DFT results

compound, space group, system, observed, theory, remark, result
TiRuAl2, Fm-3m, -, -, HSE06, -, D(E) averaged from about 0.2 eV below to about 0.2 eV above EF 0.803 states/eV per atom; spin polarization ratio near the Fermi energy 80.05 %; maximum spin magnetic moment on a single atom 0.389 μ_B
ordered KBeAs0.25P0.75, #44, -, -, r2SCAN, -, calculated energy gap 1.23 eV
ordered Mg0.2Cd0.8Te, #160, +0.75% uniaxial strain along [1-100], -, SG4, -, energy relative to the unstrained structure 0.184 meV atom⁻¹; uniaxial stress (tension positive) 0.280 GPa
TiReSn2S8, C2/m, -, -, PBEsol, -, V/N 21.6 Å³/atom
InGaSTe, P1, -, -, r2SCAN+D3(BJ), -, maximum zone-centre phonon frequency ω_max of the modelled cell 306.0 1/cm
TaW2MoP4, P-6m2, -, -, PBEsol, -, D(E) averaged from about 0.2 eV below to about 0.2 eV above EF 0.403 states/eV per atom; shear modulus (VRH average) 143.8 GPa; aggregate Young's modulus Y (VRH) 359.9 GPa; elastic constant C11 358.3 GPa; elastic constant C12 137.6 GPa; elastic constant C13 181.1 GPa
GaAs, -, +0.75% shear strain between [110] and [001], "unstrained GaAs (F-43m): highest zone-centre phonon 269.1 cm⁻¹ (polycrystal, 295 K, micro-Raman)", PET-OMat-S (machine-learned potential), without LO-TO splitting, highest phonon wavenumber at q = 0 (without LO–TO splitting) 253 1/cm
Bi2Sn2Mg, #36, -, -, MACE-MPA-0 (machine-learned potential), -, ΔEf -0.02 eV atom⁻¹
ordered Cs0.5Li2.5Bi, #156, -, -, PBEsol, -, V/N 27.8 Å³/atom
PtAl3La4Ge4, #5, -, -, BEEF-vdW, -, D(E) averaged from about 0.4 eV below to about 0.4 eV above EF 0.486 states/eV per atom; mixing energy relative to LaAlGe and LaPtGe in the I41md structure 3.614 meV atom⁻¹
Al2Pd, #225, -, -, HSE06, doubtful: it includes the strain energy of another functional's geometry, ΔEf -0.72 eV atom⁻¹
KBC, #194, -, -, PET-MAD-S 1.6 (machine-learned potential), without LO-TO splitting, highest phonon wavenumber at q = 0 (without LO–TO splitting) 941 1/cm
LiGeNO, #59, -, -, r2SCAN+D3(BJ), -, ΔEf -1.20 eV atom⁻¹
WNb5, #65, -, -, r2SCAN, -, D(E) averaged from about 0.4 eV below to about 0.4 eV above EF 1.181 states/eV per atom
CuAg2Mg, #139, +1.2% biaxial strain in the (110) plane, -, r2SCAN, without LO-TO splitting, highest phonon wavenumber at q = 0 (without LO–TO splitting) 256 1/cm
Mg2HgZn2Se5, I-4m2, at 1.5 GPa, -, PBEsol, -, calculated energy gap 0.96 eV
Ti6AlSiC4, P-6m2, -, -, PBEsol, -, ρ(300 K) 23.5 μΩ·cm
La2SrSe2F4, #139, -, -, PBEsol, -, V/N 18.6 Å³/atom
CuPt-ordered Ga2PAs, R3m, -, -, r2SCAN, -, elastic constant C33 167.9 GPa; elastic constant C44 46.91 GPa; isotropic Poisson ratio (VRH) 0.231; empirically estimated Vickers hardness 8.000 GPa; polycrystalline longitudinal sound velocity 5.647 km/s; transverse wave speed cT in a polycrystalline solid 3.342 km/s
In2SSe2, #12, -, -, PET-MAD-S 1.6 (machine-learned potential), -, lowest zone-center optical phonon frequency (negative if imaginary) 26.55 1/cm
La3In2, I4/mmm, -, -, AM05, -, D(E) averaged from about 0.2 eV below to about 0.2 eV above EF 1.232 states/eV per atom
CuAg2GeS4, #82, on the lattice of Ag2CuSiS4, -, r2SCAN, -, ρ(300 K) 100.6 μΩ·cm
InAg2BO4, #82, -, -, WC, -, D(E) averaged from about 0.2 eV below to about 0.2 eV above EF 0.326 states/eV per atom
SnLa2Se, #166, -, -, PBEsol, -, K0 59 GPa